DFT results

Crystal & Symmetry & System & experiment & Theory & Result \\
\hline
BaMn$_2$P$_2$ & I4/mmm, No. 139 & - & ordered moment 4.2 μB (ThCr2Si2-type tetragonal, powder, for Mn, neutron diffraction) & r²SCAN & spin moment of Mn 3.70 μB \\
Cs$_2$In$_2$(Te$_4$O$_{10}$)(TeO$_3$)$_2$ & P$\bar{1}$, No. 2 & r2SCAN-optimized structure & - & mTASK & calculated least direct gap 4.47 eV \\